Within rSCAN, Li2PtAl (F-43m) is found to have an electronic density of states near the Fermi level (within about 0.2 eV) of 0.327 states/eV per atom and a Fermi velocity averaged over the Fermi surface of 9.065 10⁵ m/s.
Experiment gives ZnTe (F-43m) a Debye temperature of 225.3 K (from elastic constants, ultrasonic elastic constants at low temperature). Within PET-OMAD-S (machine-learned potential), ZnTe (R3m) is found to have a θ_D from elastic constants of 221.6 K.
As measured, ZrC (Fm-3m) at ambient pressure has a volume of 12.98 Å³/atom (298 K, diffraction). Within SCAN, rock-salt ZrC (under an applied pressure of 16 GPa) is found to have a mean atomic volume of 12.2 A^3/atom.
Experimentally, unstrained KLiSe (P4/nmm) has a volume of 24.62 Å³/atom (diffraction). Within PET-MAD-S 1.6 (machine-learned potential), KLiSe (P4/nmm) ((110) biaxial strain, ε = +0.75%) is found to have a mean atomic volume of 24.7 A^3/atom.